{"compound": "fcc chromium", "method": "CHGNet 0.3.0 (machine-learned potential)", "mean atomic volume [Å3/atom]": 12.0, "measured": "volume = 12.46 Å³/atom (diffraction)"}
{"compound": "ordered PbS0.5Se0.5", "space_group": "R3m, No. 160", "method": "AM05", "hole eff. mass (directional harmonic avg.) [m0]": 0.627}
{"compound": "Bi2Te2Se", "system": "free-standing 2D crystal, biaxially strained in plane by +1.6%", "method": "DFT-PBEsol", "average nearest-neighbor distance [Å]": 3.051, "thickness d from the bottommost to the topmost atom [Å]": 7.081, "minimum first-shell distance around Te [Å]": 3.042, "maximum first-shell bond length around tellurium [Å]": 3.042}
{"compound": "perovskite YGaO3", "space_group": "Pnma", "method": "MACE-MPA-0 (machine-learned potential)", "mean atomic volume [Å3/atom]": 11.4}
{"compound": "ZrHf2SiSe8", "space_group": "Amm2, No. 38", "system": "under 0.5 GPa", "method": "PBE+D3(BJ)", "maximum first-shell bond length around hafnium [Å]": 2.771, "ΔV/V0 [%]": -1.723}
{"compound": "NiPtCoFe", "space_group": "Pmmm, No. 47", "system": "uniaxially strained by +1% along [010]", "method": "DFT (LDA)", "magnetic moment per atom [μB per atom]": 1.33, "measured": "unstrained Fe0.25Co0.25Ni0.25Pt0.25 (alloy, Fm-3m): saturation moment per atom = 1.456 μB (50 K, isothermal magnetization curve)"}
{"compound": "BaAlSiH", "space_group": "P3m1", "system": "+0.5% biaxial strain in the (0001) plane", "method": "DFT (LDA)", "calculated lowest direct bandgap [eV]": 1.161}
{"compound": "CuSbCl4", "space_group": "C2/m, No. 12", "method": "DFT (LDA)", "enthalpy of formation [eV/atom]": -0.78}
{"compound": "ordered In0.25Ga0.75Sb", "space_group": "Amm2, No. 38", "system": "under 4 GPa", "method": "DFT-PBEsol", "mean atomic volume [Å3/atom]": 28.1}
{"compound": "Zr2IrRuNi2Si4", "space_group": "C222", "method": "DFT-PBE", "calculated energy gap [eV]": 0.00}
{"compound": "Cr6PAs5", "space_group": "R32, No. 155", "method": "DFT-PBEsol", "length of lattice vector a [Å]": 6.131, "c [Å]": 16.55, "calculated density [g/cm^3]": 6.636, "average nearest-neighbor distance [Å]": 2.397}
{"compound": "Al2In3As2Sb3", "space_group": "Imm2, No. 44", "method": "DFT (LDA)", "mean atomic volume [Å3/atom]": 29.3}
{"compound": "ReW3O12", "space_group": "P4/mmm, No. 123", "method": "DFT-PBEsol", "remark": "doubtful", "D(E) averaged from about 0.4 eV below to about 0.4 eV above EF [states/eV per atom]": 0.116}
{"compound": "AlCo2Ta", "space_group": "P4/mmm, No. 123", "system": "ferromagnetic (100) planes stacked antiferromagnetically", "method": "DFT-PBEsol", "D(E) averaged from about 0.4 eV below to about 0.4 eV above EF [states/eV per atom]": 0.933, "highest spin moment of any atom [μ_B]": 0.000, "ΔE vs. the FM-initialized calculation [meV per Co atom]": -5.90, "measured": "AlCo2Ta (Fm-3m): ordered moment = 0.75 μB (for Co)"}
{"compound": "ordered Mg0.2Zn0.8O", "space_group": "C2/m, No. 12", "system": "uniaxially strained by +2.25% along [001]", "method": "DFT-r2SCAN", "strain energy [meV/atom]": 4.049, "uniaxial stress (tension positive) [GPa]": 6.054}
{"compound": "InBNAs", "space_group": "R3m", "system": "on the lattice of GaBNAs", "method": "DFT-PBEsol", "average nearest-neighbor distance [Å]": 1.764, "mean distance between the indium site and the 3 closest atoms [Å]": 2.068}
{"compound": "HfNbZrTiO8", "space_group": "I-4", "system": "+2.4% biaxial strain in the (001) plane", "method": "SevenNet-l3i5 (machine-learned potential)", "strain energy [meV/atom]": 15.24, "average in-plane stress (tensile positive) [GPa]": 8.752}
{"compound": "SnTi2GeO8", "space_group": "Cmm2, No. 35", "method": "MACE-MPA-0 (machine-learned potential)", "mean atomic volume [Å3/atom]": 10.9}
{"compound": "InGa2AlO6", "space_group": "Cm", "system": "+0.8% biaxial strain in the (001) plane", "method": "DFT-PBE", "strain energy [meV/atom]": 0.896, "average in-plane stress (tensile positive) [GPa]": 1.817}
{"compound": "ordered Hg0.5Zn0.5S", "space_group": "P63mc, No. 186", "method": "TASK", "hole eff. mass (directional harmonic avg.) [m0]": 0.415}
{"compound": "CdZnSi2O6", "space_group": "Cm, No. 8", "system": "-0.75% isotropic strain within the (010) plane", "method": "PET-OMat-S (machine-learned potential)", "mean atomic volume [Å3/atom]": 9.8}
{"compound": "Sn2SSe2Te", "space_group": "P3m1, No. 156", "system": "+1% isotropic strain within the (0001) plane", "method": "PBE+D3(BJ)", "mean atomic volume [Å3/atom]": 25.9}
{"compound": "VZrSi2", "space_group": "Pmmm, No. 47", "system": "using the TiVSi2 cell parameters", "method": "DFT-PBE", "remark": "without LO-TO splitting", "ω_max(Γ) [cm⁻¹]": 477}
{"compound": "Al4ZnPd", "space_group": "I422, No. 97", "system": "+2.4% isotropic strain within the (100) plane", "method": "PET-OMat-S (machine-learned potential)", "strain energy [meV/atom]": 6.405, "average in-plane stress (tensile positive) [GPa]": 2.520}